{"formula": "trigonal ordered Sn0.25Ge0.375Si0.375", "sg": "P3m1", "case": "4 GPa", "xc": "DFT (PBEsol)", "lattice constant a [Å]": 4.012, "lattice constant c [Å]": 13.26, "density [g/cm³]": 4.847, "mean distance to the nearest neighbour [Å]": 2.437, "shortest distance from Si to its first shell of neighbours [Å]": 2.372, "longest distance from Si to its first shell of neighbours [Å]": 2.561}
{"formula": "rhombohedral SnCdPbTe4", "sg": "R3m", "case": "-3% uniaxial strain parallel to [0001]", "xc": "rev-vdW-DF2", "lattice constant a [Å]": 4.476, "lattice constant c [Å]": 37.83, "density [g/cm³]": 7.199, "mean distance to the nearest neighbour [Å]": 3.062, "shortest distance from Pb to its first shell of neighbours [Å]": 3.199, "longest distance from Pb to its first shell of neighbours [Å]": 3.217}
{"formula": "tetragonal VTiHfN3", "sg": "I4mm", "case": "+1.2% equibiaxial strain in (001)", "xc": "DFT (r2SCAN)", "lattice constant a [Å]": 3.084, "lattice constant c [Å]": 12.99, "density [g/cm³]": 8.580, "mean distance to the nearest neighbour [Å]": 2.066, "shortest distance from V to its first shell of neighbours [Å]": 2.043, "longest distance from V to its first shell of neighbours [Å]": 2.286}
{"formula": "Li3PO4", "sg": "Pnma", "case": "-2% biaxial strain in the (001) plane", "xc": "DFT (PBEsol)", "lattice constant a [Å]": 10.27, "lattice constant b [Å]": 5.982, "lattice constant c [Å]": 4.992, "density [g/cm³]": 2.508, "mean distance to the nearest neighbour [Å]": 1.682, "shortest distance from O to its first shell of neighbours [Å]": 1.544, "observed": "Li3PO4 (Pnma): a = 10.483, b = 6.129, c = 4.926 Å (diffraction, on the paper's own axes); unstrained Li3PO4 (orthorhombic (S1_2), Pnma): density = 2.45 g/cm³"}
{"formula": "monoclinic V4NiCoO12", "sg": "C2", "xc": "PBE+U", "lattice constant a [Å]": 10.13, "lattice constant b [Å]": 9.067, "lattice constant c [Å]": 5.874, "β of the conventional cell [°]": 111.1}
{"formula": "Sr2Cr3O8", "sg": "C2/m", "xc": "PBE+U", "lattice constant a [Å]": 11.71, "lattice constant b [Å]": 6.099, "lattice constant c [Å]": 5.115, "β of the conventional cell [°]": 110.1}
{"formula": "orthorhombic WTiO5", "sg": "Amm2", "case": "+1.2% equibiaxial strain in (010)", "xc": "DFT (PBE)", "lattice constant a [Å]": 3.832, "lattice constant b [Å]": 3.801, "lattice constant c [Å]": 13.00, "density [g/cm³]": 5.467, "mean distance to the nearest neighbour [Å]": 1.905, "shortest distance from W to its first shell of neighbours [Å]": 1.824}
{"formula": "TiNiTe4", "sg": "P2/m", "xc": "DFT (PBEsol)", "lattice constant a [Å]": 5.828, "lattice constant b [Å]": 3.763, "lattice constant c [Å]": 6.610, "density [g/cm³]": 7.069, "mean distance to the nearest neighbour [Å]": 2.629, "β of the conventional cell [°]": 90.95}
{"formula": "trigonal V2HfC2Si", "sg": "P3m1", "case": "-2.4% equibiaxial strain in (0001)", "xc": "DFT (PBE)", "lattice constant a [Å]": 3.026, "lattice constant c [Å]": 8.992, "density [g/cm³]": 7.744, "mean distance to the nearest neighbour [Å]": 2.176, "shortest distance from C to its first shell of neighbours [Å]": 2.003, "longest distance from C to its first shell of neighbours [Å]": 2.197}
{"formula": "monoclinic Ru2PtTiSi4", "sg": "Pm", "case": "10 GPa", "xc": "DFT (LDA)", "lattice constant a [Å]": 5.579, "lattice constant b [Å]": 2.976, "lattice constant c [Å]": 6.424, "density [g/cm³]": 8.680, "mean distance to the nearest neighbour [Å]": 2.382, "mean distance from the Ru site to its 12 nearest neighbours [Å]": 2.687}
{"formula": "trigonal ReMo2WS8", "sg": "P3m1", "case": "+2% equibiaxial strain in (0001)", "xc": "PBE+D3(BJ)", "lattice constant a [Å]": 3.212, "lattice constant c [Å]": 23.81, "density [g/cm³]": 6.390, "mean distance to the nearest neighbour [Å]": 2.409, "shortest distance from Re to its first shell of neighbours [Å]": 2.387, "longest distance from Re to its first shell of neighbours [Å]": 2.390}
{"formula": "rhombohedral Sn2CoMnO6", "sg": "R3", "case": "-1.2% equibiaxial strain in (0001)", "xc": "DFT (PBEsol)", "lattice constant a [Å]": 5.221, "lattice constant c [Å]": 14.42, "density [g/cm³]": 6.546, "mean distance to the nearest neighbour [Å]": 2.031, "shortest distance from O to its first shell of neighbours [Å]": 2.011, "longest distance from O to its first shell of neighbours [Å]": 2.245}